Simulation summary

At the DFT (PBE) level, AsGa2In4P5 in Pm, No. 6 shows an average volume per atom of 25.0 Å3/atom. According to DFT (PBE), Ca2FeO6Ta in P4/mmm, No. 123 has an average volume per atom of 12.2 Å3/atom. According to DFT (PBE), L12 Cu3Pt has a density ρ of 12.27 g/cc, a mean nearest-neighbour distance of 2.642 Å, an a of 3.737 Å and a mean distance between the copper site and the 12 closest atoms of 2.642 Å. Measurements on Cu3Pt (Pm-3m) find a = 3.68 Å (cP4). At the WC level, VSe in R-3m shows a magnetization M of 0.00 μB/atom. At the SevenNet-0 (machine-learned potential) level, O2Ti in Fm-3m, No. 225 (with the lattice vectors of HfO2) shows an isotropic shear modulus μ (Hill approximation) of 48.97 GPa, a polycrystalline Young's modulus (Hill) of 131.6 GPa, an elastic stiffness constant C11 of 387.8 GPa, an elastic stiffness constant C12 of 16.05 GPa, an elastic stiffness constant C44 of 10.69 GPa and a Voigt-Reuss-Hill Poisson ratio ν_VRH of 0.343. In experiments on unstrained O2Ti (rutile, P42/mnm), the shear modulus is 109.48 GPa (single crystal, 298 K, Hill average from single-crystal constants, Brillouin scattering) and the Poisson's ratio is 0.28. In experiments on unstrained O2Ti (tetragonal), the Young's modulus is 280 GPa. At the PET-OMat-S (machine-learned potential) level, Cd6HgTe7 in R3m, No. 160 shows a bulk modulus B of 34 GPa. According to HSEsol, GeN2OSi in P21, No. 4 has a calculated lowest direct bandgap of 5.173 eV. At the DFT (PBEsol) level, AlLiO2 in C2/m, No. 12 (with the lattice vectors of LiCrO2) shows an average electron effective mass of 0.48 m0. At the DFT (PBE) level, In3Ga2 in C2/m shows an average volume per atom of 23.9 Å3/atom. At the MEAM (force field) level, PtNi3 in C2/m (-0.5% uniaxial strain along [001]) shows a strain-induced change in total energy of 0.231 meV per atom and a uniaxial stress (tension positive) of -1.243 GPa. At the HSE06@PBE level, MoSeTe in P-6m2 shows a calculated band gap of 1.08 eV. According to DFT-LDA, GeO6SnZn2 in R3, No. 146 (-1.2% biaxial strain parallel to (0001)) has an avg. in-plane stress (+ = tension) of -5.256 GPa. According to DFT (PBEsol), HfN5Ti2Zr2 in R3m, No. 160 (-1.5% biaxial strain parallel to (0001)) has an a of 3.073 Å, a c of 38.66 Å, a density ρ of 8.302 g/cc, a mean nearest-neighbour distance of 2.177 Å, a shortest bond length from N to its first coordination sphere of 2.125 Å and a first-shell N bond distance (max.) of 2.267 Å. According to LAK, PtNi3Ge4 in P4/mmm (at 15 GPa) has an average volume per atom of 12.8 Å3/atom. According to DFT-LDA, MgRu6As2P2 in Amm2 (remark: doubtful: it includes the strain energy of another functional's geometry) has an enthalpy of formation of -0.40 eV atom⁻¹. According to DFT (PBE), Br2CsFPb in P4/mmm, No. 123 has a calculated lowest direct bandgap of 1.980 eV. According to Stillinger-Weber (force field), an isolated sheet of S2W (remark: without LO-TO splitting) has a highest-frequency Γ mode without LO–TO splitting of 486 cm^-1. At the DFT-LDA level, θ-Al2O3 in C2/m (-0.8% uniaxial strain along [010]) shows a first-shell O bond distance (max.) of 1.973 Å and a mean transverse strain ε_trans of 0.185 %. At the DFT-LDA level, As2B2InP in P3m1, No. 156 shows an electronic density of states near the Fermi level (within about 0.2 eV) of 0.136 states/eV per atom. At the PBE+D3(BJ) level, β-ClHfN (+1% biaxial strain parallel to (0001)) shows an a of 3.600 Å, a c of 27.36 Å, a density ρ of 7.397 g/cc, a mean nearest-neighbour distance of 2.329 Å, a shortest bond length from Cl to its first coordination sphere of 2.741 Å and a first-shell Cl bond distance (max.) of 3.041 Å. Experiment gives unstrained ClHfN (R-3m) a = 3.577, c = 27.711 Å (single crystal, single-crystal X-ray diffraction). According to PET-OMat-S+D3(BJ) (machine-learned potential), In3N6Sc2Y in Cm, No. 8 has a lowest zone-centre optic mode frequency (negative when imaginary) of 107.6 cm^-1. According to PET-OMat-S (machine-learned potential), BaMnO3 in R3m, No. 160 (+3% biaxial strain parallel to (0001)) has a strain-induced change in total energy of 16.49 meV per atom and an avg. in-plane stress (+ = tension) of 6.055 GPa. At the PET-OMAD-S (machine-learned potential) level, Co12NbTa2W in I4/mmm, No. 139 shows an average volume per atom of 11.4 Å3/atom. According to r2SCAN meta-GGA, chalcopyrite CuGaSe2 in I-42d, No. 122 (under biaxial strain of +2.4% in the (001) plane, other dimensions fixed) (remark: doubtful) has a strain-induced change in total energy of 11.01 meV per atom. According to DFT (PBEsol), fluorite-type F2Mg in Fm-3m, No. 225 has a density ρ of 3.439 g/cc, a mean nearest-neighbour distance of 2.138 Å, an a of 4.937 Å and a mean distance between the magnesium site and the 8 closest atoms of 2.138 Å. Experimentally, F2Mg (sellaite, rutile type, P42/mnm) has a density of 3.177 g/cm³ (291 K, X-ray diffraction). At the DFT (PBEsol) level, O3SrTi in R3m, No. 160 shows a density ρ of 5.135 g/cc, a mean nearest-neighbour distance of 2.078 Å, an a of 5.515 Å, a c of 6.758 Å and a mean distance between the strontium site and the 12 closest atoms of 2.758 Å. Measurements on O3SrTi (cubic, Pm-3m) find a density of 5.116 g/cm³ (single crystal, 293 K). At the PBE+D3(BJ) level, Mo3S8W in Cm, No. 8 (+1.5% strain along [001], no Poisson relaxation) (remark: without LO-TO splitting) shows a highest-frequency Γ mode without LO–TO splitting of 464 cm^-1. According to DFT (PBE), Ru2CoNi in P3m1 has an enthalpy of formation of 0.11 eV atom⁻¹. According to DFT (PBE), Fe4O9Ta2 in P-3c1, No. 165 (+1.5% biaxial strain parallel to (0001)) has an average volume per atom of 11.4 Å3/atom. According to r²SCAN+rVV10, Al2As6Ga3In in P3m1, No. 156 (+1% biaxial strain parallel to (11-20)) has an average electron effective mass of 0.07 m0. According to DFT-LDA, Ag3Al4Cu3La2 in Amm2, No. 38 has an electronic density of states near the Fermi level (within about 0.4 eV) of 0.455 states/eV per atom. According to GLLB-SC, PbSeTeZn in R3m, No. 160 has a hole effective mass (harmonic mean over directions) of 0.627 m0.